Crystal  Symmetry  Case  observed  Theory  Remark  Result
Y2GeSiO7  Cm  +1.5% [001] uniaxial strain, lateral dimensions fixed  -  vdW-DF-cx  -  calculated smallest direct gap 4.297 eV
Zn2SSe  P3m1  +4.5% (0001) biaxial strain, out-of-plane dimension fixed  -  PET-OMat-S (machine-learned potential)  -  energy relative to the unstrained cell 36.82 meV/atom; mean in-plane stress, positive in tension 5.384 GPa
cubic perovskite cesium tin triiodide  -  (111) plane strained biaxially by -1.6%  -  DFT (PBE)  -  mean in-plane stress, positive in tension -0.307 GPa
TiNbO4  Cmmm  +3% uniaxial strain parallel to [001]  -  DFT (PBE)  -  volume 11 Å³/atom
SnWO5  Pmn21  (010) plane strained biaxially by -3%  -  DFT (PBE)  -  calculated smallest direct gap 1.033 eV
Li5VP2O9  I4/mcm  +0.5% biaxial strain in the (100) plane  -  MACE-MPA-0 (machine-learned potential)  -  volume 10 Å³/atom
Al6P5As  P-4m2  -  -  HSE06@PBE  -  calculated smallest direct gap 2.202 eV
HfSSe  P-3m1  -  -  PBE+D3(BJ)  -  bulk modulus 37 GPa
beta-trisilicon tetranitride  P63/m  initial structure: P63  volume 10.39 Å³/atom (200 K, diffraction)  PBE+D3  -  volume 11 Å³/atom
Cd3Ga2O6  R3m  -  -  MACE-MPA-0 (machine-learned potential)  -  energy of formation -1.4 eV/atom
VP2O7  P21  -2.4% biaxial strain in the (100) plane  -  SevenNet-0 (machine-learned potential)  -  energy relative to the unstrained cell 5.549 meV/atom; mean in-plane stress, positive in tension -2.819 GPa
h-boron nitride  P63/mmc  (0001) plane strained biaxially by -3%  unstrained BN (hexagonal, P63/mmc): band gap 5.9 eV  HSE06@PBE  -  calculated band gap 5.1 eV
VSSe  -  2D sheet, ε_biax = +0.5% in plane  -  HSE06 hybrid DFT  doubtful  ionization energy 6.7 eV
InScO3  R32  -  -  SevenNet-0 (machine-learned potential)  -  lowest optical phonon at the zone centre (negative if imaginary) 146.7 cm⁻¹
GaNbC2  P63mc  -  -  r2SCAN meta-GGA  -  mean electron mass 0.40 m_e
Ba3TaPb2O9  P4/mmm  -  -  SevenNet-l3i5 (machine-learned potential)  -  shear modulus (Hill average) 58.79 GPa; Young's modulus (Hill average) 148.9 GPa; elastic constant C11 207.9 GPa; elastic constant C12 89.04 GPa; elastic constant C13 54.05 GPa; elastic constant C33 162.7 GPa
Pb6O  P-31c  -3% biaxial strain in the (0001) plane  -  DFT (PBEsol)  -  lattice constant a 5.885 Å; lattice constant c 12.11 Å; density 11.52 g/cm³; mean distance to the nearest neighbour 2.523 Å; shortest distance from O to its first shell of neighbours 2.523 Å; longest distance from O to its first shell of neighbours 2.523 Å
Cu2BrI  R3m  -  -  GFN1-xTB (tight binding)  -  hole mass (harmonic mean over directions) 1.063 m_e; shear modulus (Hill average) 14.68 GPa; Young's modulus (Hill average) 40.17 GPa; elastic constant C11 75.43 GPa; elastic constant C12 40.89 GPa
BaSr2Zr3O9  P4/mmm  -  -  r2SCAN meta-GGA  -  hole mass (harmonic mean over directions) 1.343 m_e
HfZr2TiO8  P2  at 3 GPa  -  DFT (PBE)  -  calculated smallest direct gap 2.967 eV
B2NSb  P3m1  -  -  SevenNet-0 (machine-learned potential)  doubtful: it relaxed to a cell whose proportions differ from the given one's by over 8%  volume 11 Å³/atom
GaAlAsBi  Pmm2  -  -  DFT (PBE)  -  volume 28 Å³/atom
CaH2O2  -  2D sheet, in the CdH2O2 lattice  -  LDA+U  -  hole mass (harmonic mean over directions) 1.216 m_e
PtNiCu2  C2/m  at p = 3 GPa  -  DFT (PBE)  -  volume 12 Å³/atom